{"compound": "WC-type NbN", "space_group": "P-6m2", "method": "revPBE", "density of states within about 0.2 eV of the Fermi level [states/eV per atom]": 0.110}
{"compound": "AsGa3P2", "space_group": "No. 44", "method": "PBE+D3(BJ)", "transverse speed of sound in a polycrystal [km/s]": 3.333, "elastic Debye temperature [K]": 397.4}
{"compound": "NbO4V", "space_group": "No. 65", "system": "under biaxial strain of +2% in the (100) plane", "method": "DFT (PBE)", "net moment [μB/atom]": 0.33}
{"compound": "GaIn2N4Sc", "space_group": "No. 65", "system": "biaxially strained by +2.4% in the (001) plane, cell otherwise fixed", "method": "DFT (PBE)", "energy relative to the unstrained cell [meV/atom]": 14.20, "mean in-plane stress, positive in tension [GPa]": 7.478}
{"compound": "Hf5S6Se4", "space_group": "Cm", "system": "-1% biaxial strain in the (001) plane", "method": "PBE+D3(BJ)", "remark": "doubtful", "mean electron mass [m_e]": 0.47}
{"compound": "delta-HfN", "method": "DFT (PBE)", "volume [Å³/atom]": 11.8, "lab value": "volume 11.53 Å³/atom (diffraction)"}
{"compound": "Al2CaS4", "system": "atomically thin sheet", "method": "HSE06@PBE", "electron affinity [eV]": 3.17}
{"compound": "Sr7Ni2MnO12", "space_group": "C2", "method": "PBE+U", "volume [Å³/atom]": 14.3}
{"compound": "CO8Si3", "space_group": "No. 42", "method": "DFT (PBEsol)", "theoretical band gap [eV]": 5.42}
{"compound": "In2SSe", "space_group": "No. 6", "system": "Pm atomic arrangement with 50% mixed pairs", "method": "PET-MAD-S 1.6+D3(BJ) (machine-learned potential)", "volume [Å³/atom]": 27.7}
{"compound": "PbSi3Sn6", "space_group": "No. 8", "method": "SevenNet-0 (machine-learned potential)", "volume [Å³/atom]": 31.8}
{"compound": "K2MgHfO4", "space_group": "C2/m", "method": "revPBE", "theoretical smallest direct gap [eV]": 3.965}
{"compound": "CdTi4P4S", "space_group": "I4/mmm", "method": "DFT (PBEsol)", "volume [Å³/atom]": 18.5}
{"compound": "MgO2Zn", "space_group": "No. 141", "system": "under uniaxial strain of -0.5% in the [100] direction", "method": "DFT (PBEsol)", "theoretical smallest direct gap [eV]": 3.084, "lab value": "MgO2Zn (alloy, P63mc): band gap 4.5 eV (film)"}
{"compound": "Zr2TaNb2N5", "space_group": "R3m", "method": "DFT (r2SCAN)", "density of states within about 0.2 eV of the Fermi level [states/eV per atom]": 0.389}
{"compound": "CuSe", "space_group": "No. 186", "method": "r2SCAN+D4", "density of states within about 0.2 eV of the Fermi level [states/eV per atom]": 0.715, "mean Fermi velocity [10⁵ m/s]": 5.005}
{"compound": "Al4As3P", "space_group": "No. 25", "method": "PET-OMat-S (machine-learned potential)", "shear modulus (Hill average) [GPa]": 41.06, "Young's modulus (Hill average) [GPa]": 103.2, "Poisson's ratio (Hill average)": 0.257, "Vickers hardness (empirical estimate) [GPa]": 6.200, "longitudinal speed of sound in a polycrystal [km/s]": 6.163, "transverse speed of sound in a polycrystal [km/s]": 3.524}
{"compound": "Pt", "space_group": "No. 229", "method": "DFT (r2SCAN)", "volume [Å³/atom]": 15.5, "lab value": "Pt (Fm-3m): volume 15.09 Å³/atom (diffraction)"}
{"compound": "CaCdO8S2", "space_group": "No. 38", "system": "under uniaxial strain of +2.4% in the [100] direction", "method": "SevenNet-0 (machine-learned potential)", "volume [Å³/atom]": 13.2}
{"compound": "simple cubic As", "method": "DFT (PBEsol)", "remark": "doubtful", "density of states within about 0.2 eV of the Fermi level [states/eV per atom]": 0.403}
{"compound": "WMo2ReS8", "space_group": "P3m1", "system": "+2% biaxial strain in the (0001) plane", "method": "optB88-vdW", "theoretical band gap [eV]": 0.00}
{"compound": "rutile F2Ni", "space_group": "No. 136", "method": "DFT (PBE)", "transverse speed of sound in a polycrystal [km/s]": 2.953, "elastic Debye temperature [K]": 437.0, "lab value": "transverse speed of sound 3.088 km/s (rutile, 300 K, isotropic Hill average from single-crystal elastic constants, ultrasonic pulse), Debye temperature 459 K (single crystal, from elastic constants)"}
{"compound": "InGaAlP3", "space_group": "Imm2", "method": "DFT (PBEsol)", "energy of formation [eV/atom]": -0.37}
{"compound": "NaCl-type IK", "method": "DFT (r2SCAN)", "volume [Å³/atom]": 44.6, "lab value": "volume 44.09 Å³/atom (diffraction)"}